BiNb2Ge2Sb in P4mm, +1.6% biaxial strain in the (100) plane by LDA -> density of states N(E) averaged over approximately E_F ± 0.2 eV 0.302 states/eV per atom
tantalum molybdenum carbide TaMoC2 in R-3m by PBE -> volume 10.8 A^3/atom
cadmium zinc indium oxide CdZnIn4O8 in F-43m by PBE (remark: doubtful: it includes the strain energy of another functional's geometry) -> enthalpy of formation -1.38 eV atom⁻¹
high-temperature tetragonal niobyl phosphate, +4.5% [001]/[100] shear strain by HSE06@PBE -> calculated E_g^dir 5.632 eV
Ir5Sn7 in I4mm, +1.5% uniaxial strain along [001] by PW91 (remark: doubtful) -> density of states N(E) averaged over approximately E_F ± 0.4 eV 0.375 states/eV per atom
MoReS2Se2 in P-6m2, ε_biax = +3.6% in the (0001) plane, all other strains zero by PBE+D3(BJ) -> mean nearest-neighbour distance 2.480 angstrom, smallest first-neighbour distance of selenium 2.530 angstrom, d_max from Se to its first coordination shell 2.530 angstrom
YInN2 in P4/mmm by RPBE -> enthalpy of formation -0.71 eV atom⁻¹
BP (boron monophosphide), 2D form by PBEsol -> IP 5.16 eV
Mo3Sb7 in Im-3m, +1% uniaxial strain along [111] by PBEsol -> density of states N(E) averaged over approximately E_F ± 0.4 eV 0.839 states/eV per atom, strain-induced change in total energy 1.134 meV per atom, tension-positive uniaxial stress 1.724 GPa
ordered AlAs0.5Sb0.5 in P4/mmm by r2SCAN (remark: doubtful) -> average v_F 6.109 10⁵ m/s
zincblende cadmium(II) telluride, uniaxial strain ε = +1% along [111] by B3LYP -> calculated E_g 1.86 eV [experiment: unstrained CdTe (F-43m): band gap 1.44 eV]
Sn2GeSiSe8 in Cmm2 by MACE-MPA-0 (machine-learned potential) -> volume 25.8 A^3/atom
beryllium tantalum vanadium carbide Be2TaVC2 in P-6m2, +0.75% (10-10) biaxial strain by PBEsol -> calculated E_g 0.00 eV
VS2, sheet by PBE -> magnetic moment 0.32 μB/atom
stannite-type Cu2CdSnTe4 by PBEsol -> lattice parameter along the a axis 6.200 angstrom, lattice parameter c 12.28 angstrom, crystal density 6.112 g cm⁻³, mean nearest-neighbour distance 2.618 angstrom, smallest first-neighbour distance of tellurium 2.555 angstrom, d_max from Te to its first coordination shell 2.815 angstrom [experiment: a = 6.198, c = 12.256 Å (powder), density 6.1318 g/cm³ (tetragonal, calculated from lattice parameters, X-ray diffraction)]
magnesium tin oxide MgSn5O6 in P4mm by r²SCAN+D3(BJ) -> volume 17.3 A^3/atom